Nb6PdAu (Pm-3)
functional: HSE06
remark: doubtful: it includes the strain energy of another functional's geometry
ΔHf: -0.2 eV per atom

WRu2Ni (P4/mmm), with the lattice vectors of NbRu2Ni
functional: r²SCAN
density of states within about 0.2 eV of the Fermi energy: 0.558 states/eV per atom
average band velocity magnitude at EF: 4.771 10⁵ m/s
max. atomic spin moment ms: 0.000 μ_B

ScAlO3 (R3c)
functional: GGA-PBEsol
elastic modulus C13: 99.26 GPa
elastic modulus C33: 254.4 GPa
elastic modulus C44: 103.8 GPa
Poisson's ratio (Hill): 0.270
polycrystalline longitudinal elastic wave velocity vl: 8.948 km s⁻¹
aggregate shear-wave velocity VS: 5.026 km s⁻¹
measured: ScAlO3 (perovskite, Pnma): longitudinal speed of sound = 10.08 km/s (isotropic aggregate value), transverse speed of sound = 5.72 km/s (isotropic aggregate)

TiPtIn (P63/mmc)
functional: PET-OMat-S (machine-learned potential)
V/N: 18 Å3/atom

MgS (P63mc), at 10 GPa
functional: r²SCAN
V/N: 20 Å3/atom
measured: MgS (Fm-3m) at ambient pressure: volume = 17.61 Å³/atom (diffraction)

Lu2OSeF2 (R-3m)
functional: GGA-PBEsol
lowest optical-branch frequency at the BZ center (negative for an imaginary mode): 53.79 cm-1
ε∞ (isotropic average): 5.114
orientationally averaged refractive index in the long-wavelength limit: 2.261
signed birefringence (nε − nω): -0.092

HfCo2Ga (Fm-3m), -3% uniaxial strain along [111]
functional: BEEF-vdW
density of states within about 0.2 eV of the Fermi energy: 0.375 states/eV per atom
average band velocity magnitude at EF: 3.765 10⁵ m/s
degree of spin polarisation around EF: 83.73 %
max. atomic spin moment ms: 0.609 μ_B
ΔE vs. the undeformed cell: 10.53 meV per atom
tension-positive uniaxial stress: -8.323 GPa

ordered Cs0.5K0.5AuF4 (Imm2)
functional: SG4
hole eff. mass (directional harmonic avg.): 3.293 m0

YHfTaO6 (P42nm)
functional: r2SCAN+D3(BJ)-ATM
remark: without LO-TO splitting
highest phonon wavenumber at q = 0 (without LO–TO splitting): 831 cm-1

TaNb2Ru2N5 (P3m1)
functional: BEEF-vdW
density of states within about 0.2 eV of the Fermi energy: 0.851 states/eV per atom

Hf2ZrNbN4 (P-6m2)
functional: GGA-PBEsol
lowest optical-branch frequency at the BZ center (negative for an imaginary mode): 89.03 cm-1
basal-plane ρe-ph at 300 K: 69.13 micro-ohm cm
ρph(300 K) along c: 13.51 micro-ohm cm
e-ph coupling constant: 0.496
electron mean free path λ (300 K): 5.174 nm

ordered PtBr0.5Cl2.5I (Cm)
functional: HSE06+D3(BJ)
remark: doubtful
ΔHf: -0.6 eV per atom

Li2ZnF4 (I4/mmm)
functional: r²SCAN
ΔHf: -2.7 eV per atom

Mg6SeTe5 (R3)
functional: PBE0
theoretical VBM–CBM gap: 3.8 eV

Al6P4AsSb (P3m1)
functional: TASK
effective mass of electrons: 0.37 m0

CsCa4P2As (P4/mmm)
functional: GGA-PBEsol
remark: doubtful
ε∞ (isotropic average): 6.068
orientationally averaged refractive index in the long-wavelength limit: 2.463

Ag2CdZrS4 (I-42m), (100) plane strained biaxially by -1%
functional: HSE06
theoretical VBM–CBM gap: 2.3 eV

PdNiAgIn2 (P3m1)
functional: MACE-MPA-0 (machine-learned potential)
remark: without LO-TO splitting
highest phonon wavenumber at q = 0 (without LO–TO splitting): 188 cm-1

Nb2GaC (R3m)
functional: r²SCAN
remark: without LO-TO splitting
highest phonon wavenumber at q = 0 (without LO–TO splitting): 628 cm-1

ordered LaW2Si0.5Ge1.5C (I4mm)
functional: r²SCAN
lattice constant a: 6.001 Å
c: 11.22 Å
calculated density: 10.55 g/cm³
⟨dNN⟩: 2.354 Å
average nearest-neighbor distance around Ge (CN = 5): 2.619 Å

CaScLi2Ga2 (P-3m1)
functional: BEEF-vdW
theoretical VBM–CBM gap: 0.0 eV

Ti2PtPdGa2 (P-6m2), at 16 GPa
functional: r²SCAN
density of states within about 0.2 eV of the Fermi energy: 0.526 states/eV per atom

RuNi (R-3m)
functional: PBEsol+SOC
density of states within about 0.2 eV of the Fermi energy: 1.367 states/eV per atom

Pb3CdTe4 (Pmmm)
functional: AM05
ΔHf: -0.3 eV per atom